Calculated properties

tetragonal Ag2Pd5Se [I4mm] / GGA-PBEsol / volume: 15.7 A^3/atom
orthorhombic AuS3SnY [Cmcm], -0.75% biaxial strain in the (001) plane / r²SCAN / volume: 24.1 A^3/atom
triclinic C20H17N3O3 [P1] / HSE06+D3 / a: 5.510 Å / cell parameter along the b axis: 8.875 Å / lattice parameter c: 9.346 Å / density: 1.377 g/cm^3 / average nearest-neighbor distance: 1.137 Å / minimum first-shell coordination distance d_min of H: 1.054 Å; vs experiment: a = 5.707, b = 8.886, c = 9.503 Å (single crystal, 293 K, single-crystal X-ray diffraction, on the paper's own axes)
orthorhombic AsMoSbTa [Imm2] / RPA@r²SCAN / enthalpy of formation: -0.15 eV per atom